Crystal; Space group; observed; Theory; Remark; Highest phonon wavenumber at q = 0 (without LO–TO splitting) [cm^-1]
C2CuK; P4/mmm; C2CuK (P42/mmc): highest zone-centre phonon 1959 cm⁻¹ (powder, Raman); MACE-MPA-0 (machine-learned potential); without LO-TO splitting; 1901
AsCsHg4P2; P4/mmm; -; SevenNet-0+D3(BJ) (machine-learned potential); without LO-TO splitting; 221